NaC (I41/acd): theory against experiment

Lattice constant c: calculated: GGA-PBEsol 12.5 Å; r²SCAN 12.49 Å; GGA-PBE 12.59 Å | measured: 12.701 Å (diffraction)
Lattice constant a: calculated: r²SCAN 6.712 Å; GGA-PBE 6.763 Å; GGA-PBEsol 6.718 Å | measured: 6.756 Å (tetragonal); 6.743 Å (diffraction)
Density: calculated: GGA-PBE 1.601 g/cm³; GGA-PBEsol 1.649 g/cm³; r²SCAN 1.64 g/cm³ | measured: 1.575 g/cm³ (tetragonal); 1.58 g/cm³ (288 K)